{"compound": "B20 RuGe", "system": "under uniaxial strain of +0.75% in the [001] direction", "method": "r2SCAN", "average volume per atom [A^3/atom]": 14.3}
{"compound": "Y6Ga2O", "space_group": "No. 225", "method": "AM05", "average volume per atom [A^3/atom]": 23.0}
{"compound": "Cd3CaO4", "space_group": "No. 65", "system": "under biaxial strain of +1% in the (001) plane", "method": "HSE06", "average volume per atom [A^3/atom]": 13.5}
{"compound": "Mn2NiZnC", "space_group": "No. 123", "system": "parallel spins", "method": "PBEsol", "average volume per atom [A^3/atom]": 10.8}
{"compound": "Ga3Se2S", "space_group": "No. 71", "method": "r2SCAN", "average volume per atom [A^3/atom]": 19.7}
{"compound": "Al3Ga", "space_group": "No. 221", "method": "vdW-DF3-opt1", "average volume per atom [A^3/atom]": 16.6}
{"compound": "Ca3In2O6", "space_group": "No. 139", "method": "r2SCAN", "average volume per atom [A^3/atom]": 14.5}
{"compound": "Ga4BN4As", "space_group": "No. 160", "system": "under 1 GPa pressure", "method": "PET-MAD-S 1.6 (machine-learned potential)", "average volume per atom [A^3/atom]": 12.4}
{"compound": "CoNiAgAl3", "space_group": "No. 139", "method": "PET-OMat-S (machine-learned potential)", "average volume per atom [A^3/atom]": 13.4}
{"compound": "SnTe2", "space_group": "No. 205", "method": "PET-OMat-S (machine-learned potential)", "average volume per atom [A^3/atom]": 37.1}
{"compound": "rhombohedral BaBiO3", "system": "under uniaxial strain of -2% in the [0001] direction", "expt.": "unstrained BaBiO3 (R-3): volume = 16.58 Å³/atom (diffraction)", "method": "HSE06", "average volume per atom [A^3/atom]": 16.3}
{"compound": "ScVO3", "space_group": "No. 62", "system": "under uniaxial strain of +1% in the [010] direction", "method": "PBEsol", "average volume per atom [A^3/atom]": 10.0}
{"compound": "post-perovskite MgGeO3", "space_group": "Cmcm", "system": "at 2 GPa", "expt.": "MgGeO3 (C2/c) at ambient pressure: volume = 10.88 Å³/atom (293 K, diffraction)", "method": "rigid-ion Morse (force field)", "average volume per atom [A^3/atom]": 9.3}
{"compound": "P", "space_group": "Pm-3m", "expt.": "P (Cmce): volume = 19.03 Å³/atom (293 K, diffraction)", "method": "SCAN+rVV10", "average volume per atom [A^3/atom]": 14.2}
{"compound": "RuAu5", "space_group": "C2/m", "method": "r2SCAN", "average volume per atom [A^3/atom]": 16.9}
{"compound": "TiPt2Al4", "space_group": "No. 166", "system": "under biaxial strain of -0.75% in the (11-20) plane", "method": "SevenNet-l3i5 (machine-learned potential)", "average volume per atom [A^3/atom]": 15.8}
{"compound": "SrCdW2O8", "space_group": "No. 82", "method": "TPSS", "average volume per atom [A^3/atom]": 13.8}
{"compound": "Cu2HgZrS2Te2", "space_group": "C2", "system": "-2.25% uniaxial strain along [001]", "method": "r2SCAN", "average volume per atom [A^3/atom]": 25.4}
{"compound": "C10H6S2", "space_group": "No. 2", "system": "under 1.5 GPa pressure", "expt.": "C10H6S2 (P-1) at ambient pressure: volume = 11.80 Å³/atom (298 K, diffraction)", "method": "PET-OMat-S+D3(BJ) (machine-learned potential)", "average volume per atom [A^3/atom]": 10.2}
{"compound": "MnRhCoGe", "space_group": "No. 216", "system": "under uniaxial strain of -2% in the [111] direction", "method": "LDA", "average volume per atom [A^3/atom]": 12.0}
{"compound": "BaSrLi2Sb2", "space_group": "No. 164", "method": "r2SCAN", "average volume per atom [A^3/atom]": 30.1}
{"compound": "Sc3CuAu", "space_group": "P2/m", "method": "r2SCAN", "average volume per atom [A^3/atom]": 20.8}
{"compound": "NaZnPbSb", "space_group": "F-43m", "method": "vdW-DF3-opt2", "average volume per atom [A^3/atom]": 26.7}
{"compound": "EuAgTeF", "space_group": "P4/nmm", "system": "+1.5% uniaxial strain along [110]", "method": "PBEsol", "average volume per atom [A^3/atom]": 21.1}
{"compound": "Nb2MoO8", "space_group": "No. 35", "method": "PBEsol", "average volume per atom [A^3/atom]": 13.8}
{"compound": "C14H4S12", "space_group": "No. 2", "expt.": "volume = 15.67 Å³/atom (292 K, diffraction)", "method": "PET-OMat-S+D3(BJ) (machine-learned potential)", "average volume per atom [A^3/atom]": 15.2}
{"compound": "ScZrFeGe2", "space_group": "No. 12", "method": "MACE-MPA-0 (machine-learned potential)", "average volume per atom [A^3/atom]": 17.1}
{"compound": "monoclinic GeAs", "method": "rev-vdW-DF2", "average volume per atom [A^3/atom]": 23.4}
{"compound": "La2CoIn8", "space_group": "No. 123", "method": "PET-OMat-S (machine-learned potential)", "average volume per atom [A^3/atom]": 25.3}
{"compound": "Zr2PtS6", "space_group": "No. 164", "method": "vdW-DF3-opt1", "average volume per atom [A^3/atom]": 20.7}
{"compound": "Rh3Pt4", "space_group": "No. 71", "system": "under uniaxial strain of +1.2% in the [001] direction", "method": "r2SCAN", "average volume per atom [A^3/atom]": 14.7}
{"compound": "ferroelectric LiTaO3", "space_group": "R3c", "expt.": "volume = 10.56 Å³/atom (diffraction)", "method": "MACE-MPA-0 (machine-learned potential)", "average volume per atom [A^3/atom]": 10.9}